According to DFT (r2SCAN), SrPt₃Ag₂ [P6/mmm, hexagonal] has a formation enthalpy of -0.47 eV per atom.
According to DFT (PBEsol), MgScNO [P4/mmm, tetragonal] (3 GPa) has a computed energy band gap of 0.75 eV.
According to PET-OMat-S (machine-learned potential), TiNbMn₂ [P4/mmm, tetragonal] has a C44 of 51.77 GPa, a Hill-averaged Poisson ratio of 0.325, a polycrystalline P-wave velocity of 6.104 km/s, an aggregate shear-wave velocity V_S of 3.110 km/s and a Θ_D (elastic) of 432.1 K.
At the DFT (PBEsol) level, ordered CaAs₀.₅P₃.₅ [P1, triclinic] shows a lowest optical phonon frequency at Γ (imaginary shown as negative) of 63.82 1/cm.
When AgAlO2 (P63/mmc) is measured, the volume is 11.09 Å³/atom (diffraction). According to DFT-LDA, delafossite silver aluminium oxide [R3̄m, rhombohedral] has an atomic volume of 10.6 A^3/atom.
According to vdW-DF3-opt1, CsHgBiF6 [P3] has a harmonic mean of the directional hole effective masses of 2.234 m₀.
Experimentally, unstrained In (I4/mmm) has a volume of 26.14 Å³/atom (diffraction). According to DFT (r2SCAN), body-centered tetragonal indium metal (+1.5% isotropic strain within the (100) plane) has an atomic volume of 26.8 A^3/atom.
According to r²SCAN+D3(BJ), BiInSb2S6 [Cm] (at 2 GPa) has a longest S bond length in the first coordination shell of 3.093 Å and a relative volume change of -5.128 %.
According to hybrid DFT (HSE06), ordered In₀.₈Al₀.₂Sb [I4̄, tetragonal] has a computed direct band gap of 0.666 eV and a harmonic mean of the directional hole effective masses of 0.087 m₀.
At the DFT (PBEsol) level, Na₂LiI₃Br₆ [C2/m, monoclinic] shows a CBM effective mass of 0.36 m₀.
According to DFT (r2SCAN), Cd₆HgSe₃Te₄ [R3m, rhombohedral] has a computed energy band gap of 0.36 eV.
At the DFT-LDA level, MgY₂ScN [P4/mmm, tetragonal] shows an atomic volume of 20.3 A^3/atom.
At the SCAN level, MgAg2Te2 [P-3m1] (remark: doubtful: it includes the strain energy of another functional's geometry) shows a formation enthalpy of -0.39 eV per atom.
At the PBEsol+DMFT level, Mo₂PtNi [Pmm2, orthorhombic] shows a max. long-lived d moment (PM state) of 0.113 μB, a largest instantaneous d-shell magnetic moment of 1.762 μB and a quasi-particle mass in units of the bare band mass of 1.240.
According to DFT (PBEsol), MoWO5 [Amm2] has a formation enthalpy of -2.06 eV per atom.
At the DFT-LDA level, MgHgSe2 [I-42d] (+1% uniaxial strain along [001]) (remark: without LO-TO splitting) shows an ω_max(Γ) of 307 1/cm.